orthorhombic GeSe, two-dimensional (2D) nanosheet, 4 layers | rev-vdW-DF2 | computed direct band gap 0.886 eV [experimental value: GeSe (Pnma): smallest direct gap = 1.52 eV (nanostructure, 4 layers, diffuse reflectance)]
(100) MgZn2O3 surface [#36], 14.6 Å film | PBEsol | computed direct band gap 1.719 eV [experimental value: MgZn2O3 (alloy, P63mc): band gap = 3.99 eV (film, optical transmission)]
1T-SnSe2 [P-3m1], sheet, 2 layers | PBE+D3 | computed direct band gap 0.941 eV [experimental value: bulk SnSe2 (CdI2 type, P-3m1): smallest direct gap = 1.62 eV (single crystal, 300 K, forbidden direct transitions, optical absorption edge)]
(100) Cd3SSe2 surface [#44], 4.3 Å film | HSE06@PBE | computed direct band gap 2.807 eV
(100) SnSiO4 surface [#31], 5.9 Å film | HSE06@PBE | computed direct band gap 3.117 eV
Bi2BrI5 [Cm] | r²SCAN+rVV10 | computed direct band gap 2.525 eV
(010) SiO2 surface [#33], 7.1 Å film | PW91 | computed direct band gap 3.604 eV [experimental value: bulk SiO2 (P42/mnm): optical gap = 8.75 eV (single crystal, 290 K, optical absorption threshold)]
BN [Fmm2], sheet, 3 layers | rev-vdW-DF2 | computed direct band gap 4.159 eV [experimental value: BN (hexagonal layered, P63/mmc): smallest direct gap = 6.36 eV (film, 300 K, photocurrent excitation spectroscopy)]
(010) InAlN2 surface [#26], 11.5 Å film | HSE06@PBE | computed direct band gap 2.234 eV [experimental value: Al0.5In0.5N (alloy, wurtzite, P63mc): optical gap = 2.56 eV (film, sputtered on sapphire, degenerate n-type 10^20-10^21 cm-3, Burstein-Moss shifted)]
AlCu2InO4 [#164] | PW91 | computed direct band gap 1.208 eV
NaH [Fm-3m], (110) surface, 6.8 Å film | PBE | computed direct band gap 3.557 eV
Cd3SSeTe [#8] | GLLB-SC | computed direct band gap 1.291 eV